Calculated properties

1. WC-type ZrSe: HISS highest zone-centre vibration of the computed cell 262.4 cm⁻¹
2. Sc₂NbVSi₂ (P-4m2): r²SCAN+D3(BJ) calculated band gap 0.00 eV
3. ordered CdS₀.₆Se₀.₄ (I-4m2): SevenNet-l3i5 (machine-learned potential) volume 27.6 Å³ per atom
4. BaAuAgSnGe (C2): MS-PBEl volume 24.6 Å³ per atom
5. AlYZn₄ (P6/mmm): AM05 density of states within about 0.2 eV of the Fermi level 0.303 states/eV per atom
6. Y₂PdGa (P4/mmm): MACE-MPA-0 (machine-learned potential) lowest optical phonon at the zone centre (negative if imaginary) 81.09 cm⁻¹
7. In₂Al₂P₃As (P-4m2), +3% strain along [110], no Poisson relaxation: mBEEF calculated band gap 1.52 eV
8. Ti₃GeN₂ (P6₃/mmc): r²SCAN phonon-limited resistivity at 300 K 42.9 μΩ cm
9. r-BN, -1% biaxial strain parallel to (0001): DD-RSH-CAM calculated band gap 6.52 eV; vs expt.: unstrained BN (3-layer polytype, R3m): optical gap = 5.95 eV (8 K, micro-photoluminescence)
10. YSc₂GaN₄ (Pm), in the YIn₂GaN₄ lattice: r²SCAN0 calculated smallest direct gap 4.618 eV
11. IrNiCu4 (P4/mmm): r²SCAN volume 11.8 Å³ per atom
12. YSeO₃F (P2₁/m): r²SCAN lattice constant a 4.387 Å, lattice constant b 7.012 Å, lattice constant c 6.562 Å, density 3.884 g/cm³, mean distance to the nearest neighbour 1.858 Å, β of the conventional cell 95.71 °
13. BiSBr (P2₁/m): vdW-DF-C09 calculated smallest direct gap 1.571 eV; vs expt.: BiSBr (Pnma): smallest direct gap = 2.25 eV (nanostructure, optical absorption)
14. TiIr₂Ga (I4/mmm): WC (remark: doubtful: it includes the strain energy of another functional's geometry) formation energy -0.79 eV per atom
15. Ti₂Ni (I4/mmm): EAM (force field) volume 15.4 Å³ per atom; vs expt.: Ti2Ni (Fd-3m): volume = 15.11 Å³/atom (diffraction)
16. TaCu₂ (Immm): r²SCAN+SOC density of states within about 0.2 eV of the Fermi level 0.328 states/eV per atom, mean Fermi velocity 5.186 10⁵ m/s
17. Ti₃MoGa₂ (P4/mmm): PBEsol resistivity times mean free path, ρλ (along c) 43.22 10⁻¹⁶ Ω m², Poisson's ratio (Hill average) 0.339, longitudinal speed of sound in a polycrystal 5.571 km/s, transverse speed of sound in a polycrystal 2.748 km/s, elastic Debye temperature 369.5 K
18. CaAl₂S₄ (I422): PBEsol lowest optical phonon at the zone centre (negative if imaginary) 75.80 cm⁻¹, mean electronic relative permittivity 5.288, long-wavelength refractive index (mean over directions) 2.300, birefringence (extraordinary less ordinary index) 0.131
19. Rb3InP2 (Ibam): MACE-MPA-0 (machine-learned potential) bulk modulus 17 GPa
20. SrCu₂Ga (C2/m): vdW-DF2 volume 22.8 Å³ per atom; vs expt.: SrCu2Ga (R-3m): volume = 20.96 Å³/atom (diffraction)
21. ZrS2 (P63mc), -4.5% biaxial strain in the (0001) plane: HSE06+D3 volume 21.8 Å³ per atom
22. ScCo₂Al (Fm-3m): PBEsol volume 12.8 Å³ per atom
23. BaPbWO₆ (P312): PBEsol static dielectric constant 26.4
24. ordered Mg₀.₂₅Zn₁.₇₅Ge (P-43m): PBEsol calculated band gap 0.00 eV